Calculations on ZrPtO₄ (space group I4₁md) with DFT-LDA yield a calculated smallest direct gap of 1.008 eV.
Calculations on MgCdSe2 (space group P3m1) (on the lattice of MgZnSe2) with PBE0@PBE yield a calculated smallest direct gap of 3.280 eV.
With hybrid DFT (HSE06), we obtain for NaAl₂TaO₆ (space group R-3) a calculated smallest direct gap of 6.251 eV and a directionally averaged hole effective mass (harmonic mean) of 2.326 mₑ.
With r²SCAN0, we obtain for Mg₃Hg₃Se₄Te₂ (space group P3m1) a calculated smallest direct gap of 1.222 eV.
With DFT (PBEsol), we obtain for Sc4In3N7 (space group I4/mmm) (+0.5% biaxial strain in the (001) plane) a calculated smallest direct gap of 0.502 eV.
Calculations on HfZrMo₄O₁₆ (space group C2) (+0.5% biaxial strain in the (001) plane) with hybrid DFT (HSE06) yield a calculated smallest direct gap of 4.415 eV and a median optical transition energy of 8.295 eV.
Calculations on β-MgMoO₄ (space group C2/m) (-0.75% biaxial strain in the (001) plane) with DFT (r2SCAN) yield a calculated smallest direct gap of 4.056 eV. Experimentally, MgMoO4 (C2/m) has an optical gap of 4.97 eV (the energy at which the edge's Urbach tails converge, from 100 to 500 K, by optical absorption, on a single crystal).
Calculations on C2H4N2S2 (space group P21/c) (at 3 GPa) with evGW@r²SCAN yield a calculated smallest direct gap of 4.388 eV.